First-principles data

PtFe (space group R-3m) by PBEsol -> calculated Eg 0.0 eV [experimental value: PtFe (P4/mmm): band gap = 0 eV (metallic, no gap)]
WVSi4C6 (space group P3m1) by SevenNet-0 (machine-learned potential) -> elastic stiffness c44 58.41 GPa, VRH Poisson's ratio 0.348, longitudinal sound velocity vl (polycrystalline) 7.582 km/s, aggregate shear-wave velocity VS 3.662 km/s, elastic Debye temperature θD 552.2 K
MgMoO4 (space group P4/nbm) by HSE06 -> calculated Eg 3.4 eV [experimental value: MgMoO4 (C2/m): optical gap = 4.97 eV (the energy at which the edge's Urbach tails converge, from 100 to 500 K, by optical absorption, on a single crystal)]
ScSeCl7 (space group P1), fixed AlSeCl7 cell by SG4 -> calculated Eg 3.0 eV
TiAu4 (space group I4/m), -1.5% uniaxial strain along [110] by SevenNet-0 (machine-learned potential) -> average volume per atom 17 A^3/atom
CaCo5 (space group P6/mmm) by r2SCAN (remark: doubtful: it includes the strain energy of another functional's geometry) -> enthalpy of formation 0.1 eV per atom
Rb2AgAuCl5F (space group Fmm2) by PET-MAD-S 1.6+D3(BJ) (machine-learned potential) -> enthalpy of formation -1.4 eV per atom
W2Ta3Ni (space group P4/mmm) by r2SCAN-L (remark: doubtful: it includes the strain energy of another functional's geometry) -> enthalpy of formation 0.1 eV per atom
PdNi5B2 (space group Immm) by r2SCAN -> elastic Debye temperature θD 453.9 K
K2NaFeBr6 (space group Fm-3m) by HSE06 (remark: not the ground state) -> average volume per atom 32 A^3/atom
GeSb2S4 (space group I-4m2) by PET-OMat-S (machine-learned potential) -> lowest optical phonon frequency at Γ (imaginary shown as negative) -168.7 cm-1
Rb2CdGeTe4 (space group I-42m) by HSE06 -> mass per unit volume 4.889 g/cm³, mean NN distance 2.911 angstrom, lattice parameter a 8.939 angstrom, lattice parameter c 7.366 angstrom, ⟨dNN⟩ (Rb site, 10-fold coordination) 3.802 angstrom
Rb2MnBr4 (space group Fmmm) by r2SCAN -> calculated Eg 3.4 eV
tetragonal scheelite BiVO4 (space group I41/a) by HSE06 -> CBM effective mass 1.06 m_0
Pd6Ni2AgSn3 (space group C2/m) by r2SCAN -> enthalpy of formation -0.3 eV per atom
Ba2LaRuO6 (space group R-3), +1% axial strain in the [0001] direction by HSE06 -> maximum local spin moment 2.196 μB, total energy per atom referenced to zero strain 0.427 meV atom⁻¹, uniaxial normal stress (compression negative) 1.023 GPa [experimental value: unstrained Ba2LaRuO6 (P-1): ordered moment = 1.96 μB (powder, for Ru, neutron diffraction)]
BaPd2Cd (space group Pmmn) by HSE06 -> DOS within ~0.2 eV of EF 0.282 states/eV per atom
NbRh6Ga (space group P4/mmm) by r2SCAN -> DOS within ~0.2 eV of EF 0.642 states/eV per atom
KScNb2O6 (space group I-42m) by PBEsol -> enthalpy of formation -2.6 eV per atom
HfTi3Si2C6 (space group P3m1), +0.8% uniaxial strain along [11-20] by PBEsol -> mean strain normal to the load axis -0.239 %
AgNi2IO6 (space group R3), biaxially strained by +2% in the (0001) plane, cell otherwise fixed by PBEsol+DMFT (remark: not the ground state) -> calculated Eg 1.1 eV
27H-SiC, biaxial ε∥ = +0.5%, (0001) plane by r2SCAN+D3(BJ)-ATM -> average volume per atom 10 A^3/atom [experimental value: unstrained SiC (27-layer polytype, R3m): volume = 10.34 Å³/atom (diffraction)]
Ba2Mg6Si2Ge (space group Imm2) by LDA (remark: doubtful: it includes the strain energy of another functional's geometry) -> relative energy vs. Amm2 ordering 0.100 meV atom⁻¹
SnGe6Se3Te4 (space group R3m), biaxial ε∥ = -0.75%, (0001) plane by r2SCAN+rVV10 -> average volume per atom 26 A^3/atom